Sn3AuBa (I4mm), Cd replacing Au, 1-in-5 replacement by DFT (LDA) → DOS within ~0.4 eV of EF 0.345 states/eV per atom
Al4NiIr2Ru (P4mm) by r2SCAN+rVV10 → heat of formation -0.89 eV atom⁻¹
MoHfO4(110) surface (I41/amd), slab thickness = 3.5 Å by N12 → magnetic moment 0.33 Bohr magnetons per atom
InPd4Gd (F-43m) by DFT (r2SCAN) → magnetic moment 1.18 Bohr magnetons per atom
RhRuMgSi(110) surface (F-43m), slab thickness = 10.5 Å by AM05 → WF 4.05 eV
HgSn5Se6 (C2/m), neutral vacant Sn site (site 1 of 3), 36-site supercell, all Δμ = 0 relative to the elemental phases by GAM (remark: doubtful: it includes the strain energy of another functional's geometry) → E_form 0.01 eV
SnGeSeS (Pc) by r2SCAN+rVV10 → heat of formation -0.39 eV atom⁻¹
SrBaSO (I-4m2) by r2SCAN+rVV10 → electron effective mass 0.47 m₀
Al2CoHf(001) surface (Cmcm), slab thickness = 13.2 Å by MACE-MPA-0 (machine-learned potential) → surface formation energy 2.09 J/m²
FeMgCs2C6N6 (Fm-3m), neutral vacant C site, 32-atom host supercell by DFT (r2SCAN) → net spin magnetisation per cell 2 μB, highest spin magnetic moment among all atomic sites 1.100 μB
Rb4HCl2Br (P2/m), neutral vacant Cl site (site 2 of 2), 32-site supercell, all Δμ = 0 relative to the elemental phases by r2SCAN+D3(BJ)-ATM → E_form 4.89 eV
ZnHf4N2 (P21/m), neutral N self-interstitial, 28-atom host supercell by DFT-PBEsol → DOS within ~0.4 eV of EF 0.298 states/eV per atom
CoFe3Mn(010) surface (Imm2), slab thickness = 5.2 Å by hybrid DFT (HSE06) (remark: doubtful: it includes the strain energy of another functional's geometry) → surface formation energy 0.69 J/m²
InRuMg2 (P63/mmc) by DFT-PBEsol → DOS within ~0.2 eV of EF 0.535 states/eV per atom, Voigt–Reuss–Hill shear modulus 31.12 GPa, Young's modulus (Voigt–Reuss–Hill average) 83.30 GPa, elastic constant C11 150.3 GPa, elastic constant C12 104.6 GPa, elastic constant C13 34.34 GPa
MgS2C2O6F6 (R-3), two-dimensional crystal, 2-layer-thick film by rVV10 → theoretical smallest direct gap 6.693 eV
CaAu2Si2 (I4/mmm), (100) surface, 8.6 Å film by hybrid DFT (HSE06) → DOS within ~0.2 eV of EF 0.267 states/eV per atom
Pt3Al (Pm-3m), Ga substituting for Pt, 1 in 24 by hybrid DFT (HSE06) (remark: doubtful: it includes the strain energy of another functional's geometry) → substitution energy -1.25 eV
AuSr2N (R-3m) by PET-OMAD-S (machine-learned potential) → average volume per atom 23.3 Å³ per atom; vs measured: AuSr2N (Cmcm): volume = 23.61 Å³/atom (diffraction)
Pt2YCa(110) surface (Fm-3m), slab thickness = 12.1 Å by TM (remark: doubtful) → DOS within ~0.2 eV of EF 0.582 states/eV per atom
Sc5Si3 (P63/mcm), W replacing Sc (15-fold site), 1-in-30 replacement by DFT (r2SCAN) → substitution energy 1.93 eV
AlPt3Fe2 (Cmmm) by hybrid DFT (HSE06) → magnetic moment 1.19 Bohr magnetons per atom
Pb6Se5Te (Pmmm), S replacing Se (site 2 of 3), 1-in-20 replacement by hybrid DFT (HSE06) → substitution energy 0.17 eV
Hg2MgTe3(010) surface (Cc), slab thickness = 13.7 Å by HISS → theoretical bandgap 1.79 eV
Rh3IrY2Ge4 (C222), Bi replacing Ge (next to 1 Ge and 4 Rh), 1-in-12 replacement by DFT (r2SCAN) → a-axis length 5.845 angstrom, cell parameter along the b axis 5.842 angstrom, lattice constant c 10.47 angstrom, ⟨d⟩ from the doped site to its 5 NNs 2.663 angstrom, relative change in mean atomic volume 2.506 %
Pt2ThB2C(100) surface (I4/mmm), slab thickness = 7.6 Å by DFT-PBEsol → WF 4.52 eV
Heusler SnCo2Mn, Ge replacing Co, 1-in-16 replacement by DFT-PBEsol → DOS within ~0.4 eV of EF 0.449 states/eV per atom, spin polarization near the Fermi level 27.41 %, net spin magnetisation per cell 40.95 μB, highest spin magnetic moment among all atomic sites 3.240 μB
hollandite-type Cr4KO8, neutral vacant Cr site, 26-atom host supercell by DFT (r2SCAN) → mean radial displacement of the defect's first coordination shell (positive outward) 0.181 angstrom, maximum change in position of a host atom 0.306 angstrom
AlAuTi(110) surface (I4mm), slab thickness = 8.3 Å by hybrid DFT (HSE06) (remark: doubtful: it includes the strain energy of another functional's geometry) → surface formation energy 1.57 J/m²
AlScYN3 (P3m1) by B1WC → theoretical maximum gap around the Fermi energy 1.041 eV, theoretical HOMO-LUMO gap 1.041 eV
W5Si3 (C2/c), Zr replacing W (15-fold site), 1-in-20 replacement by DFT (r2SCAN) (remark: doubtful: a label or description may not fit the structure that was computed) → a-axis length 10.86 angstrom
Au2Ti (I4/mmm), Mg replacing Ti, 1-in-9 replacement by PBEsol+DMFT → long-time d-shell moment in the paramagnet (maximum over sites) 0.403 μB, largest instantaneous d-shell moment m_inst 1.684 μB
Ga2PdMn(110) surface (P4/mmm), slab thickness = 7.9 Å by DFT-PBEsol → WF 4.75 eV